First-principles data

orthorhombic Tl3AsSe4 (Pnma, No. 62); r²SCAN, on the structure from HSEsol, of the electrons alone, at long wavelengths; index of refraction computed with r²SCAN 2.989; Δn (r2SCAN) 0.153
spinel ZnCo2O4; r2SCAN; cell volume per atom 9.3 Å³/atom
ZnAl2GeN4 (I-42m); r²SCAN+rVV10; formation energy from the elements -1.03 eV per atom
orthorhombic InSn2S4(100) slab (Cmmm, No. 65); r²SCAN+rVV10; surface energy σ 0.24 J/m2
orthorhombic CdAlSbTe (Pmn2_1, No. 31); r²SCAN+rVV10; rigidity modulus 21 GPa; elastic modulus 56 GPa
orthorhombic YAlGe (Cmcm, No. 63); r2SCAN; density 5.15 g/cm³; energy above the lowest-energy combination of other phases -28 meV atom⁻¹; E_coh per atom 4.59 eV per atom; density of states at the Fermi level 0.26 per eV per atom
trigonal WTeSe (P-3m1, No. 164); HSE06; calculated minimum vertical gap between the valence and conduction bands 1.69 eV
orthorhombic RuIr3O8 (Immm, No. 71); r2SCAN; density 10.55 g/cm³; energy above the lowest-energy combination of other phases -1 meV atom⁻¹; E_coh per atom 5.22 eV per atom; density of states at the Fermi level 0.42 per eV per atom
monoclinic CdAl4O7(100) slab (C2/c, No. 15); r2SCAN; surface energy σ 1.35 J/m2
cubic TlMnF3 (Pm-3m, No. 221); HSE06; calculated minimum vertical gap between the valence and conduction bands 4.44 eV; calculated fundamental gap including spin–orbit effects 4.16 eV
θ-Ni2Si (P63/mmc); r²SCAN, from the Fermi surface; direction-averaged plasma frequency 5.48 eV; vs measured: Ni2Si (Pnma): plasma energy = 2.4 eV (optical)
monoclinic Y4Te3Se2S2 (C2/m, No. 12); HSE06; calculated minimum vertical gap between the valence and conduction bands 2.13 eV; calculated fundamental gap including spin–orbit effects 1.99 eV
tetragonal RbInTe2 (I4/mcm, No. 140); Boltzmann equation in the hybrid HSE06; fractional contribution of the wave-like channel to κ_ph at T = 300 K (BTE, HSE06 force constants) 7.81 %; ratio of maximum to minimum directional lattice thermal conductivity at 300 K from the Boltzmann transport equation with HSE06 3.85; smallest eigenvalue of κ_lat (HSE06, phonon BTE, T = 300 K) 0.48 W m⁻¹ K⁻¹; average phonon linewidth-to-frequency ratio at 300 K from the Boltzmann transport equation with HSE06 3.00 %; average lattice thermal conductivity at 300 K (HSE06) 0.943 W m⁻¹ K⁻¹
rhombohedral Ba3W2O9 (R-3c, No. 167); r²SCANh; cell volume per atom 14.8 Å³/atom; vs measured: volume = 14.80 Å³/atom (diffraction)
CuZn2InSe4 (I-42m), temperature: 300, grain: 20, mass of: In, mass: 65.4; Boltzmann equation in r²SCAN, with In's mass set to 65.4; κ_l,avg (T = 300 K, grain size 20 nm, BTE/r2SCAN, mass of one species altered) 2.12 W m⁻¹ K⁻¹
hexagonal HfZr2 (P6/mmm, No. 191); r2SCAN; cell volume per atom 22.6 Å³/atom
orthorhombic Zr3Rh3Al (Cmcm, No. 63); r2SCAN; density 8.02 g/cm³; energy above the lowest-energy combination of other phases 60 meV atom⁻¹; E_coh per atom 6.11 eV per atom; density of states at the Fermi level 0.70 per eV per atom
scheelite-type SrMoO4 (I41/a); G0W0 from r²SCAN (with r²SCAN's spin-orbit coupling added); minimum vertical band gap from one-shot GW with spin-orbit coupling 6.23 eV; lowest direct bandgap relative to the fundamental bandgap (one-shot GW with spin-orbit interaction) 0.00 eV
trigonal MgCdSeS (P3m1, No. 156); r²SCAN+rVV10; phonon thermal conductivity κ_ph in the direction where it is highest, from the Boltzmann equation with r2SCAN at 300 K 10.08 W m⁻¹ K⁻¹; κ_L enhancement of the isotopically pure crystal over natural abundance at 300 K in r2SCAN with van der Waals interactions 3.35 %
trigonal MgHgSeS (P3m1, No. 156); r²SCAN+rVV10; density 5.43 g/cm³; energy above the lowest-energy combination of other phases 99 meV atom⁻¹; E_coh per atom 2.96 eV per atom
olivine-type Mn2SiS4; r2SCAN; formation energy from the elements -0.97 eV per atom
rhombohedral Pm2Mg3Hg3 (R3m, No. 160); r2SCAN; density 8.38 g/cm³; energy above the lowest-energy combination of other phases 1 meV atom⁻¹; density of states at the Fermi level 0.36 per eV per atom
tetragonal In4SnSb2Se (I-42m, No. 121); r²SCAN+rVV10; rigidity modulus 20 GPa; elastic modulus 51 GPa
tetragonal MgCd3Te4 (I-42m, No. 121); r2SCAN; density 5.19 g/cm³; energy above the lowest-energy combination of other phases 2 meV atom⁻¹; E_coh per atom 2.44 eV per atom